With transition-state theory on r2SCAN+rVV10, we obtain for butanal adsorbed on hydroxylated m-ZrO$_2$($\bar{1}$11) surface (4.5 bridging OH/nm²) (A = 1.33 nm² per cell) (remark: not checked against measurements; includes a rearrangement of the surface) a Arrhenius activation energy of molecular desorption (250 °C) of 1.11 eV, a log10 of the prefactor of molecular desorption in s⁻¹ (250 °C) of 18.0, a log10 of the rate constant of molecular desorption in s⁻¹ (150 °C) of 4.7, a log10 of the rate constant of molecular desorption in s⁻¹ (250 °C) of 7.3, a log10 of the rate constant of molecular desorption in s⁻¹ (350 °C) of 9.0 and a log10 of the rate constant of molecular desorption in s⁻¹ (450 °C) of 10.2.
Calculations on the gas-phase dissociative electron attachment e⁻ + PH(NMe2) → PH + NMe2⁻ with B2GP-PLYP-D3(BJ)//ωB97X-D3(BJ) (remark: not checked against measurements) yield a thermochemical threshold energy at 0 K of 2.45 eV.
Calculations on a vacancy of O next to a vacancy of O in monoclinic HfO2 in P21/c (charge -1, spin 1/2, on the O site with 4 Hf at a mean 2.20 Å and the O site with 4 Hf at a mean 2.20 Å, about Ci symmetry, nucleus: Hf with 6 O at 2.05 to 2.26 Å, 3.42 Å from the atom with the most spin, mean of 2 alike) with HSE (remark: hardly checked against measurements for such a metal; the orbital term is left out, and may be large; the isotropic part lacks core polarization) yield an isotropic ¹⁷⁷Hf hyperfine coupling a of 4.16 MHz and an axial ¹⁷⁷Hf hyperfine coupling b (A∥ = a + 2b) of 1.27 MHz.
With r2SCAN+rVV10, we obtain for the ligand transfer F* + NbCl5 → Cl* + NbFCl4, which hands Cl to a top Si atom (originally bonded to 3 O and 1 F) on α-cristobalite SiO$_2$(101) with an F coverage of 4.9 nm⁻² (surface area of 1.63 nm² per cell) a length of the new Cl-Si bond in the product of 2.01 Å.
With DD-PBE0 on HSE06 geometries, we obtain for P on Ge's site next to a vacancy of Si in zinc-blende SiGe in F-43m (an ordered alloy, charge -2, spin 1/2, about Cs symmetry, nucleus: Si with 4 Ge at 2.41 to 2.47 Å, 2.47 Å from the atom with the most spin, mean of 2 alike) (remark: the isotropic part lacks core polarization) an isotropic ²⁹Si hyperfine coupling a of -51.6 MHz and an axial ²⁹Si hyperfine coupling b (A∥ = a + 2b) of -6.87 MHz.
Calculations on the (001) surface of IrSi in Pnma (outer planes as cut: Si/Si/Ir/Ir at depths of 0.0/0.8/1.7/2.3 Å, axes: 5.6 × 3.3 × 6.3 Å) with r2SCAN+rVV10//rev-vdW-DF2 (remark: not checked against measurements) yield a work function of 5.0 eV. As measured, IrSi (Pnma) has a work function of 5.08 eV (photoemission in UHV).
With r2SCAN+rVV10, we obtain for the band of the antisymmetric deformation of GeH3 bonded to Si (2 modes per cell) at the reacting site after the step GeH4(g) → GeH3* + H* (at two bonded surface atoms (bare Si and bare Si)) on otherwise H-covered Si(110) (1.3 nm² cell) (remark: not checked against measurements; this method's intensities are noisy on Si and Ge, and weak ones by twofold or more; the product may have lower forms) an infrared intensity (per cell, field normal to the surface) of 2.6 km/mol.
With ωB97X-D3(BJ), we obtain for the gas-phase reaction HfCp2Cl2 + HOSiH2OSiH2OH → Hf(OSiH2OSiH2OH)Cp2Cl + HCl (second reactant: a molecular model of a pair of neighbouring silanols; surface modeled: silica) a H-O Mayer bond order (longer reacting bond in the second reactant) of 0.93.
With RPBE on r2SCAN geometries, we obtain for one impact of a neutral 36 eV Ar atom on graphite (0001) (incident along the normal, on a line that passes 0.70 Å from C at the top and 0.72 Å from C at the top, slab at 0 K, at the moment of the greatest force on the projectile) (remark: not checked against measurements; one trajectory, not a mean) a potential energy (relative to the slab at rest and the projectile far away) of 17.05 eV.
With HISS, we obtain for N on O's site in amorphous InGaZnO4 of low density (4.75 g/cm³) (at an O site originally bonded to Ga at 1.83 Å, Ga at 1.85 Å, Zn at 1.90 Å) (remark: a learned potential made the glass; not checked against measurements, and a related check on crystals missed; a single hole may be bound too weakly; one site in one model; includes a lasting rearrangement of the glass) a transition level below conduction band (+1/0) of 2.03 eV and a transition level above valence band (+1/0) of 1.43 eV.
Calculations on W-alloyed Ru(0001), with a top-layer W fraction of 0.25 with RPBE (remark: the added element's arrangement is assumed) yield a work function of 4.9 eV.
With harmonic transition-state theory on rev-vdW-DF2, we obtain for the reaction Me-amd* + HI* → HMe-amd* + I* on Cu(111) (HMe-amd: N,N'-dimethylacetamidine, Me-amd: N,N'-dimethylacetamidinate) (remark: this method missed its lab check on barriers; probably too high; no saddle, as the path falls straight to the products) a log10 of the forward rate constant in s⁻¹ (200 °C, per site at unit coverages) of 13.0, a log10 of the forward rate constant in s⁻¹ (300 °C, per site at unit coverages) of 13.1, a log10 of the forward rate constant in s⁻¹ (400 °C, per site at unit coverages) of 13.1 and a log10 of the backward rate constant in s⁻¹ (300 °C, per site at unit coverages) of 1.0.
Calculations on the manganese interstitial in indium phosphide (InP) with r2SCAN+rVV10 with HSE06 band edges (remark: a lower state may be missing; a further charge may be stable) yield a highest stable charge of 2 e and a lowest stable charge of 0.00 e.
With r2SCAN+rVV10, we obtain for antiparallel bilayer HfSe$_2$ with AbC AcB stacking (sites labeled bottom to top, uppercase for anions, carriers induced equally by top and bottom gates, Fermi-Dirac occupations at 300 K, frozen geometry) (remark: not checked against measurements; rough if the carriers fill a light pocket) a Fermi level minus the valence band maximum with 3×10¹³ holes per cm² of -108 meV, a Fermi level minus the valence band maximum with 1×10¹³ holes per cm² of -36 meV, a Fermi level minus the valence band maximum with 0.3×10¹³ holes per cm² of 14 meV, a Fermi level minus the conduction band minimum with 0.3×10¹³ electrons per cm² of -58 meV, a Fermi level minus the conduction band minimum with 1×10¹³ electrons per cm² of -28 meV and a Fermi level minus the conduction band minimum with 3×10¹³ electrons per cm² of 7 meV.
With r2SCAN on HSE06 geometries, we obtain for germanium replacing silicon in β-silicon nitride (charge -1, spin 1/2, about Cs symmetry, nucleus: Si with 4 N at 1.73 to 1.74 Å, 4.51 Å from the atom with the most spin) (remark: this charge is never the stable one) a net spin on the atom (in its Voronoi cell) of 0.005 electrons.
Calculations on a single Mo adatom on Mo(110) with Ni in a quarter of its top layer with r2SCAN+rVV10 (remark: the added element's arrangement is assumed) yield a distance to the nearest Mo atom (at the easiest hop's saddle) of 2.22 Å, a height above the clean surface's outermost atom (at the easiest hop's saddle) of 1.78 Å, a Bader charge (at the easiest hop's saddle) of -0.03 e and a magnitude of its Hirshfeld spin moment (at the easiest hop's saddle) of 0.00 μB.
With r2SCAN+rVV10, we obtain for NO adsorbed on TiN(111), with a full layer of O in the places of the next N, and H on one O in three (coverage 1.08 per nm², intact) (remark: not checked against measurements; an idealized termination; a bond of the surface opens) an adsorption energy (negative if bound) of -2.15 eV.
Calculations on cyclo-C(CHC)CCHCHCH adsorbed on Ir(111) with optB88-vdW//rev-vdW-DF2 (remark: the same calculation in rev-vdW-DF2 missed its lab check) yield a formation energy (against CH4(g) and H2(g)) of 7.44 eV.
Calculations on the polar Pca2₁ phase of Hf$_{0.5}$Zr$_{0.5}$O$_2$ with 18.8 cat.% Fe and compensating vacancies on 4.69% of O sites (zero stress, one Hf$_{13}$Zr$_{13}$Fe$_6$O$_{61}$ SQS supercell, best unconstrained minimum-energy path found for switching 32 f.u.) with r2SCAN+rVV10 (remark: the saddle is unconfirmed) yield a volume per cation site (at the transition state) of 33.19 Å³ and a theoretical band gap (at the transition state) of 1.6 eV.
Calculations on surface-bound CH$_3$NCH$_2$ on aluminum-terminated RuAl(100) with detailed balance with unit sticking on rev-vdW-DF2 (remark: this method missed its lab check on binding energies) yield a log10 of the desorption rate constant in s⁻¹ (200 °C) of 0.9, a log10 of the desorption rate constant in s⁻¹ (300 °C) of 3.9 and a log10 of the desorption rate constant in s⁻¹ (400 °C) of 5.9.
Calculations on an O atom (bonded to 1 In and 3 Zn; 3.98 Å from the defect) at interstitial H (charge +1; as a hydroxyl; nearest metals Zn at 2.5 Å, Zn at 2.6 Å, In at 2.8 Å, Zn at 2.9 Å and Zn at 3.0 Å) in amorphous In-Ga-Zn-O (In:Ga:Zn = 2:1:2) with r²SCAN (remark: not checked against measurements; a learned potential made the glass; without the cell's charged background, about 0.2 eV higher per unit of positive charge; with the core hole its sign may differ) yield an initial-state O 1s binding-energy shift (relative to its element's mean in the defect-free film) of -0.01 eV and an initial-state O 1s binding-energy shift (relative to the same atom without the defect) of 0.16 eV.
With LAK on r2SCAN geometries, we obtain for an O atom (bonded to 3 In; 3.36 Å from the defect) at interstitial H (charge +1; as a hydroxyl; nearest metals In at 2.5 Å, In at 2.7 Å, Zn at 2.8 Å, In at 2.9 Å and In at 3.0 Å) in amorphous In-Ga-Zn-O (In:Ga:Zn = 5:1:3) (remark: such values missed their lab check; a learned potential made the glass) a quadrupole coupling C_Q of ¹⁷O of 5.65 MHz.
With DD-PBE0, we obtain for the N_O defect in a-In-Ga-Zn-O with a cation ratio of In:Ga:Zn = 3:2:1 (at an O site with original Ga–O bonds of 1.98 and 2.11 Å and In–O bonds of 2.12 and 2.19 Å, E$_F$ at the CBM, referenced to ½N$_2$ and ½O$_2$) (remark: a learned potential made the glass; not checked against measurements, and a related check on crystals missed; a single hole may be bound too weakly; one site in one model) a formation energy (charge 0) of 4.85 eV.
With harmonic transition-state theory on r2SCAN+rVV10//rev-vdW-DF2, we obtain for the dissociation of adsorbed CH$_3$CH$_2$OH into adsorbed CH$_3$CHOH and H on W(110) (remark: the same calculation in rev-vdW-DF2 missed its lab check on barriers) a log10 of the forward rate constant in s⁻¹ (200 °C) of 6.6, a log10 of the forward rate constant in s⁻¹ (300 °C) of 7.6, a log10 of the forward rate constant in s⁻¹ (400 °C) of 8.3, a log10 of the backward rate constant in s⁻¹ (300 °C, per site at unit coverages) of 1.3 and a log10 of the reaction probability per collision from the gas (300 °C) of -0.1.
Calculations on the silicon interstitial in orthorhombic molybdenum mononitride (MoN) in No. 62 with r²SCAN (remark: not checked against measurements; the perfect host can distort, which makes this less sure) yield a solution energy (against bulk Si) of 6.41 eV.
Calculations on tetragonal (P42/nmc) Hf0.5Zr0.5O2 with Ba on 3.12% of the cation sites and compensating vacancies on 1.56% of the O sites (clamped to the polar phase's (001) plane at +1% biaxial strain, in its own lowest orientation, one quasi-random Zr16Hf15BaO63 cell) with r2SCAN+rVV10 (remark: not checked against measurements; the tetragonal cell is distorted, and is tetragonal only on average) yield a mean optical permittivity of 4.84.
Calculations on an O atom (bonded to 3 In and 1 Ga; 2.94 Å from the defect) at an O vacancy holding one H (charge -1; as H on metal; the missing O was bonded to 2 In and 1 Ga; nearest metals Ga at 1.9 Å, In at 2.2 Å, In at 2.5 Å, In at 3.5 Å and In at 3.7 Å) in amorphous In-Ga-Zn-O (In:Ga:Zn = 3:1:1) with LAK on r2SCAN geometries (remark: such values missed their lab check; a learned potential made the glass; it may ionize in a larger cell; metals trap two of the electrons, and in HSE06 such forms are almost never as stable as charge +1) yield a quadrupole coupling C_Q of ¹⁷O of -2.01 MHz.
Calculations on a Br atom (bonded to Si of the surface; one of 2 alike) of reacted Br2 (split into 2 × Br (on Si)) on bare (010) surface of NiSi (space group Pnma, b < a and b < c) (surface concentration Γ = 0.89 nm⁻²) with r2SCAN+rVV10 (remark: the thin slab distorts; the surface is metastable, as it has a lower form; other products may be lower) yield a bond length Br-Si (to the surface) of 2.26 Å and a height above the adsorbate-free surface's top heavy atom of 2.2 Å.
Calculations on gaseous FeI2 (name: iron diiodide) with PBE0-D3(BJ)//ωB97X-D3(BJ) (remark: not checked against measurements) yield a vertical ionization energy of 9.09 eV and an adiabatic electron affinity of 2.24 eV.
With r²SCAN, we obtain for a Ga atom (bonded to 4 O; 2.34 Å from the defect) at interstitial H (charge -1; as H on metal; nearest metals Zn at 1.6 Å, Zn at 1.7 Å, Ga at 2.3 Å, Zn at 2.8 Å and In at 3.1 Å) in amorphous In-Ga-Zn-O (In:Ga:Zn = 1:3:6) (remark: not checked against measurements; a learned potential made the glass; usually not the lowest form at this charge; without the cell's charged background, about 0.2 eV higher per unit of positive charge; with the core hole its sign may differ) an initial-state Ga 1s binding-energy shift (relative to its element's mean in the defect-free film) of -0.11 eV and an initial-state Ga 1s binding-energy shift (relative to the same atom without the defect) of -0.05 eV.
With scalar-relativistic r2SCAN, we obtain for a single gas-phase pair of neutral N and Re atoms (lowest unrestricted SCF solution located) a net number of unpaired spins (0.2 Å apart) of 0.00, a net number of unpaired spins (0.25 Å apart) of 0.00, a net number of unpaired spins (0.3 Å apart) of 0.00, a net number of unpaired spins (0.35 Å apart) of 0.00, a net number of unpaired spins (0.4 Å apart) of 0.00 and a net number of unpaired spins (0.45 Å apart) of 0.00.
With ωB97M-V/C-PCM//B3LYP-D4, we obtain for the attack by the O atom of aqueous NH$_2$OH on WO$_3$ (modeled by the WO$_2$(OH)-OWO$_2$OH cluster) with rupture of the W–O bond (3 added explicit waters, c(etchant) = 1 mol/L, via initial addition of the new group to the metal) (remark: this method missed its lab check; no saddle was found, so a constrained structure stands in for it; in ωB97M-V/SMD it lies below a neighboring minimum, so is no barrier from that side; includes the metal's uptake of water; the metal may hold too few waters; forms with a further bridge, which can be much lower, were left out) a Gibbs energy of the third transition state relative to the separated reactants (W-O breaks, 25 °C) of -8.8 kJ/mol.